First-principles data

AgRuF6 in P42/mcm
functional: r²SCAN+rVV10
volume: 13.4 Å³/atom

LuYCl6 in R3
functional: r²SCAN+rVV10
volume: 29.0 Å³/atom

SmSI in No. 14
functional: PBE
volume: 30.3 Å³/atom
experiment: SmSI (R-3m): volume = 32.46 Å³/atom (diffraction)

SnMn3Ca4O12 in No. 14
functional: r²SCAN+U
volume: 10.9 Å³/atom

Hg4MgTbLi in No. 119
functional: PBEsol
volume: 20.7 Å³/atom

Bi2PtPdLa2 in No. 156
functional: HSE06
volume: 26.1 Å³/atom

Sn4Cu4Sc3 in No. 215
functional: PBE
volume: 21.8 Å³/atom

Sc2GeF8 in No. 6
functional: r²SCAN+rVV10
volume: 16.3 Å³/atom

Gd4NaAs3S2 in No. 166
functional: r²SCAN+rVV10
volume: 24.6 Å³/atom

LaBN2 in No. 64
functional: PBE
volume: 11.2 Å³/atom
experiment: LaBN2 (P-1): volume = 12.64 Å³/atom (diffraction)

CoFeUSi2 in No. 129, spin polarization neglected
functional: r²SCAN
volume: 14.1 Å³/atom

Cr4O11 in No. 12
functional: r²SCAN+U
volume: 15.1 Å³/atom

Ni6Mg2BH in No. 123
functional: r²SCAN
volume: 10.4 Å³/atom

MoNd2O6 in No. 142
functional: r²SCAN+rVV10
volume: 14.1 Å³/atom

vacancy-ordered double perovskite PtCs2I6
functional: rev-vdW-DF2
volume: 40.4 Å³/atom
experiment: volume = 38.59 Å³/atom (diffraction)

Ti2MnGeO6 in No. 146
functional: r²SCAN+U
volume: 11.7 Å³/atom

CaRbSb in No. 129
functional: PBE
volume: 41.7 Å³/atom

K2TiB2O6 in No. 164
functional: r²SCAN+rVV10
volume: 12.6 Å³/atom

MoNi5Be4 in P4/mmm
functional: r²SCAN
volume: 9.5 Å³/atom

CoSi2O5 in No. 66
functional: r²SCAN+U
volume: 20.6 Å³/atom

YMg2Rh3 in P4/mmm
functional: r²SCAN
volume: 16.5 Å³/atom

NiCO3 in No. 167
functional: r²SCAN+U
volume: 9.0 Å³/atom
experiment: volume = 8.98 Å³/atom (diffraction)

vacancy-ordered double perovskite Rb2PtCl6 in Fm-3m
functional: r²SCAN
volume: 27.7 Å³/atom
experiment: volume = 26.82 Å³/atom (diffraction)

FeMnN2 in No. 115
functional: r²SCAN
volume: 10.8 Å³/atom